Calculated properties

Within r²SCAN, cubic Ru-Ga compound RuGa12 (No. 229) is found to have a calculated band gap of 0.00 eV.

cubic Ti-Fe-Co-Al compound TiFeCoAl (No. 216) was studied in r²SCAN, where its formation energy per atom equals -0.47 eV per atom.

CaPdIn (P-62m) was studied in r2SCAN+rVV10, where its second-highest principal plasma energy divided by the highest equals 1, its solar absorptance of a flat surface equals 33 %, its daylight transmittance at a film thickness of 10 nm equals 43 %, its plasmonic FOM (−Re ε/Im ε) at 1550 nm equals 0.88, its reflectivity at 1550 nm equals 81 % and its reflectivity difference ΔR between polarisations at λ = 1550 nm equals 0 points.

monoclinic ZrO2 (P21/c) was studied in PBE0 (remark: without LO-TO splitting), where its highest-frequency Γ mode without LO–TO splitting equals 759 cm^-1. In the lab, it shows a highest zone-centre phonon of 753 cm⁻¹ (monoclinic, powder, Raman spectroscopy).

perovskite HfCaO3 (carriers: electrons, per-atom: 0.05) was studied in r²SCAN, where its superconducting critical temperature T_c with 0.05 added electrons per atom in r2SCAN equals 3.7 K, its anisotropic T_c at a doping of 0.05 electrons per atom (r2SCAN) equals 4.1 K, its r2SCAN λ_ep at 0.05 e⁻/atom doping equals 0.55 and its logarithmic moment ω_log of the r2SCAN Eliashberg spectral function at a doping level of 0.05 e⁻/atom equals 21.4 meV.

Within r²SCAN, hexagonal CuHo3GeS7 (10-10) (No. 173) (remark: 4f levels left out) is found to have an IP of 5.84 eV.

PbS3 (P21/m) was studied in r2SCAN+rVV10, where its bulk modulus B equals 21 GPa.

The (101) facet of orthorhombic LiSn2Te3 (lithium tin telluride) (No. 71) was studied in r2SCAN+rVV10, where its surface energy γ equals 0.40 J m⁻².

NaPt2Se3 (P63mc) was studied in r2SCAN+rVV10, where its κ_lat along the a axis at room temperature from the phonon Boltzmann equation in r2SCAN equals 4.43 W/(m·K), its κ_ph(300 K) parallel to b from the Peierls–Boltzmann equation at the r²SCAN level equals 4.43 W/(m·K), its lattice thermal conductivity along the c axis at room temperature (BTE, r2SCAN) equals 0.68 W/(m·K), its Λ at κ_cum/κ_L = 0.5 (r2SCAN phonon BTE, 300 K) equals 48.5 nm, its average lattice thermal conductivity κ_L at room temperature without isotope scattering (Boltzmann transport equation, r2SCAN) equals 3.26 W/(m·K) and its τ_4ph⁻¹/τ_tot⁻¹ for heat-carrying modes (r2SCAN-BTE, T = 300 K) equals 6.9 %.

Within r²SCAN, tetragonal BeCu2GeSe4 (No. 121) (remark: without scattering by electrons) is found to have a κ_lat along the a axis at room temperature from the phonon Boltzmann equation in r2SCAN of 9.01 W/(m·K), a κ_ph(300 K) parallel to b from the Peierls–Boltzmann equation at the r²SCAN level of 9.01 W/(m·K), a lattice thermal conductivity along the c axis at room temperature (BTE, r2SCAN) of 7.19 W/(m·K), an average lattice thermal conductivity κ_L at room temperature without isotope scattering (Boltzmann transport equation, r2SCAN) of 8.55 W/(m·K) and a lattice contribution to the thermal conductivity at room temperature, maximized over direction (Boltzmann equation, r2SCAN functional) of 9.01 W/(m·K).

CuPt-ordered GaInAs2 (No. 160) was studied in HSEsol (remark: without LO-TO splitting), where its highest-frequency Γ mode without LO–TO splitting equals 258 cm^-1.

Ba2HfO4 (I4/mmm) was studied in Boltzmann equation in the hybrid HSE06, where its proportion of lattice thermal conductivity due to interband phonon tunnelling at room temperature (Boltzmann transport, HSE06) equals 7.80 %, its ratio of largest to smallest principal lattice thermal conductivity at room temperature from the phonon Boltzmann equation at the HSE06 level equals 1.35, its LTC in the most thermally resistive direction at room temperature from the phonon Boltzmann equation at the HSE06 level equals 3.05 W/(m·K), its average phonon broadening relative to mode frequency at room temperature from the BTE with the HSE06 hybrid functional equals 3.71 % and its orientation-averaged phonon thermal conductivity at room temperature calculated with the HSE06 hybrid functional equals 3.8 W/(m·K).